DFT results

At the rev-vdW-DF2 level, monoclinic PaTe3 (P2_1/m, no. 11) shows an average volume per atom of 31.8 Å³/atom.
At the r²SCAN level, hexagonal YPt4Al4 (P6_3/mmc, no. 194) shows an average volume per atom of 17.2 Å³/atom.
In experiments on BaZrO3 (Pm-3m), the volume is 14.73 Å³/atom (diffraction). According to r²SCANh, cubic barium zirconate (Pm-3m, no. 221) has an average volume per atom of 14.8 Å³/atom.
At the GGA-PBE level, tetragonal lanthanum chromate(V) (I4_1/amd, no. 141) shows an average volume per atom of 15.3 Å³/atom.